## ilmenite cadmium titanate
HSE results
computed band gap: 4.67 eV
measured: CdTiO3 (R-3): band gap = 4.03 eV (film, 174.85 nm, UV-Vis transmission)

## scandium aluminate (Pm-3m, cubic)
GW (G0W0@PBEsol) results
computed E<sub>g</sub>^dir: 4.123 eV

## ordered PbHf<sub>0.5</sub>Ti<sub>0.5</sub>O<sub>3</sub> (P4mm, tetragonal), at p = 10 GPa
PET-OMat-S (machine-learned potential) results
atomic volume: 12.8 Å3/atom

## RuNiGaAl (P4mm)
LDA results
atomic volume: 12.3 Å3/atom